DFT results

r2SCAN linear response, Monte Carlo run on Sr3Co2O6 in Imm2 finished: Néel point calculated by the linear-response method = 352 K
r2SCAN linear response, Monte Carlo run on Cs4Li2RuP4 in P-42m finished: Néel point calculated by the linear-response method = 106 K
r2SCAN linear response, Monte Carlo run on NiAs-type MnSe in P63/mmc finished: Néel point calculated by the linear-response method = 480 K [measured: MnSe (Fm-3m): Néel temperature = 160 K]
r2SCAN linear response, Monte Carlo run on Cs2MnPdCl6 in R-3m, transition: Néel finished: Néel point calculated by the linear-response method = 426 K
r2SCAN linear response, Monte Carlo run on La2NiO4 in I4/mmm finished: Néel point calculated by the linear-response method = 258 K [measured: La2NiO4 (orthorhombic Bmab, Cmce): Néel temperature = 327 K (oxygen excess near zero, sample dependent)]
r2SCAN linear response, Monte Carlo run on K2MnCl5 in P4/mmm finished: Néel point calculated by the linear-response method = 85 K
PBE+U linear response, Monte Carlo run on LiNi3FeO5 in Cm, transition: Néel finished: Néel point calculated by the linear-response method = 255 K
r2SCAN linear response, Monte Carlo run on Ba2CrOsO6 in P-6m2 finished: Néel point calculated by the linear-response method = 591 K
PBE+U linear response, Monte Carlo run on KNaCoN in Pmmm, transition: Néel finished: Néel point calculated by the linear-response method = 300 K
r2SCAN linear response, Monte Carlo run on RbCoO2 in I-42d, transition: Néel finished: Néel point calculated by the linear-response method = 783 K
r2SCAN+U linear response, Monte Carlo run on cubic perovskite potassium nickel trifluoride, transition: Néel finished: Néel point calculated by the linear-response method = 198 K [measured: Néel temperature = 247 K (X-band AFMR)]
r2SCAN linear response, Monte Carlo run on NaMnO2 (sodium manganese dioxide) in Pmmn finished: Néel point calculated by the linear-response method = 159 K [measured: NaMnO2 (α): Néel temperature = 45 K (neutron powder diffraction)]
the spins' linear response (PBE+U, then classical Monte Carlo) run on GdReO4Br2 in I-4m2, transition: Néel finished: Néel point calculated by the linear-response method = 1 K
r2SCAN linear response, Monte Carlo run on Sr2CrOsO6 in Pmma finished: Néel point calculated by the linear-response method = 527 K
r2SCAN linear response, Monte Carlo run on LiCuFe2O4 in Pm finished: Néel point calculated by the linear-response method = 680 K
r2SCAN linear response, Monte Carlo run on K2CuFeF6 in Fm-3m, transition: Néel finished: Néel point calculated by the linear-response method = 22 K
r2SCAN linear response, Monte Carlo run on LiMnP in P4/nmm finished: Néel point calculated by the linear-response method = 915 K
r2SCAN+U linear response, Monte Carlo run on orthorhombic LaFeO3 in Pnma, transition: Néel finished: Néel point calculated by the linear-response method = 569 K [measured: Néel temperature = 738 K (orthorhombic distorted perovskite, canted antiferromagnet, printed as Curie temperature)]
r2SCAN linear response, Monte Carlo run on CaFe2S4 in C2/c, transition: Néel finished: Néel point calculated by the linear-response method = 581 K
r2SCAN linear response, Monte Carlo run on VO in C2/m finished: Néel point calculated by the linear-response method = 844 K
r2SCAN linear response, Monte Carlo run on K2RhF6 (potassium hexafluororhodate(IV)) in P-3m1 finished: Néel point calculated by the linear-response method = 4 K
r2SCAN linear response, Monte Carlo run on TlCuO3 in R3c finished: Néel point calculated by the linear-response method = 646 K
r2SCAN linear response, Monte Carlo run on Ni4CoO5 in I4/m finished: Néel point calculated by the linear-response method = 384 K
r2SCAN linear response, Monte Carlo run on Cs2CoPdF6 in P4/mmm, transition: Néel finished: Néel point calculated by the linear-response method = 470 K
r2SCAN linear response, Monte Carlo run on NdNiO2 in P4/mmm finished: Néel point calculated by the linear-response method = 312 K
r2SCAN linear response, Monte Carlo run on Cr3VS4 in P-1 finished: Néel point calculated by the linear-response method = 494 K
PBE+U linear response, Monte Carlo run on Tl2NiPdF6 in P4/mmm, transition: Néel finished: Néel point calculated by the linear-response method = 452 K
r2SCAN linear response, Monte Carlo run on La3NdFe4O12 in Pm finished: Néel point calculated by the linear-response method = 656 K
r2SCAN linear response, Monte Carlo run on BiOsO4 in C2/c, transition: Néel finished: Néel point calculated by the linear-response method = 411 K
r2SCAN linear response, Monte Carlo run on CrTiO3 in P-1 finished: Néel point calculated by the linear-response method = 316 K [measured: CrTiO3 (corundum, R-3c): Néel temperature = 135 K]
r2SCAN linear response, Monte Carlo run on K2NiPdF6 in P4/mmm finished: Néel point calculated by the linear-response method = 539 K
PBE linear response, Monte Carlo run on BaMn2As2 (barium manganese arsenide) in I4/mmm, transition: Néel finished: Néel point calculated by the linear-response method = 441 K [measured: Néel temperature = 625 K (by neutron diffraction, on a powder)]